Compound & Symmetry & Case & experiment & Method & Remark & Result \\
\hline
Au1 Pd1 Te4 & No. 10 & - & - & DFT-r2SCAN & - & density 8.38 g/cm³; energy above competing phases 3 meV/atom; cohesive energy 2.97 eV/atom; states at Fermi level 0.47 per eV per atom \\
Ca2 Fe1 O6 Sb1 & No. 11 & - & - & DFT-r2SCAN & - & density 5.02 g/cm³; energy above competing phases 17 meV/atom; cohesive energy 5.22 eV/atom \\
tetradymite-type Bi2Te2Se & - & - & band gap = 0.28 eV (kawazulite, rhombohedral tetradymite-type, 295 K, infrared transmission) & rev-vdW-DF2 & - & calculated least direct gap 0.13 eV \\
pyrochlore Gd2Sn2O7 & - & - & - & DFT-r2SCAN & - & magnetic moment 0.00 μB per atom \\
Rh1 Tc8 & No. 139 & - & - & r²SCAN+DMFT at 600 K with a fixed double counting & with mostly assumed scattering & paramagnet's electronic thermal conductivity at 600 K by DMFT 132.0 W/(m K) \\
Ni1 Sc6 Te2 & No. 189 & (21-30) face & - & r²SCAN+rVV10 & - & surface energy 1.15 J/m² \\
hexagonal TbInO3 & No. 185 & (11-20) face & - & DFT-r2SCAN & - & surface energy 1.02 J/m² \\
O9 Sr3 W2 & No. 167 & - & - & DFT-HSE06 & - & calculated band gap 4.94 eV \\
Si1 Ta1 Ti1 & No. 70 & - & - & DFT-r2SCAN & - & root-mean-square Fermi velocity 3.03 10⁵ m/s; plasma frequency along a 3.31 eV; plasma frequency along b 3.95 eV; plasma frequency along c 2.05 eV \\
Au1 Br2 S2 Se4 & No. 2 & (121) face & - & r²SCAN+rVV10 & - & surface energy 0.23 J/m² \\
C1 Ti2 Zn1 & No. 194 & - & - & DFT-r2SCAN & - & bulk modulus 133 GPa \\
Ta1 W8 & No. 139 & - & - & DFT-r2SCAN & - & ratio of the second-greatest to the greatest of the three principal plasma energies 0.96; share of sunlight that a flat surface absorbs 38 %; plasmonic quality −ε1/ε2 at 1550 nm 1.15; reflectance at 1550 nm 83 %; contrast of the reflectance between polarisations at 1550 nm 1 points \\
Pd3 Pt2 & No. 139 & - & - & DFT-r2SCAN & the magnetic order is undecided & magnetic moment 0.35 μB per atom \\
Bi5 Sc6 Te1 & No. 189 & - & - & DFT-r2SCAN & - & shear modulus 39 GPa; Young's modulus 97 GPa \\
Zr4RhSi & Cmmm & - & - & DFT-r2SCAN & - & volume 19.6 Å³ per atom \\
Se3 Tl2 & No. 15 & - & - & DFT-r2SCAN & - & formation energy -0.26 eV per atom \\